diopside (calcium magnesium disilicate) (C2/c, no. 15), +1% (001) biaxial strain
functional: MACE-MPA-0+D3(BJ) (machine-learned potential)
volume: 11.3 Å³/atom
measured: unstrained CaMgSi2O6 (C2/c): volume 10.98 Å³/atom (diffraction)

BAs (boron monoarsenide) (P-6m2, no. 187)
functional: rev-vdW-DF2
volume: 18.3 Å³/atom
measured: BAs (F-43m): volume 13.63 Å³/atom (diffraction)

Ga3AlP3As (Cm, no. 8), uniaxial strain ∥ [010]: -3%
functional: r²SCAN+rVV10
hole mass (harmonic mean over directions): 0.229 m_e

AgPdSn (I4/mmm, no. 139)
functional: DFT-PBEsol
remark: without LO-TO splitting
highest zone-center phonon: 189 cm-1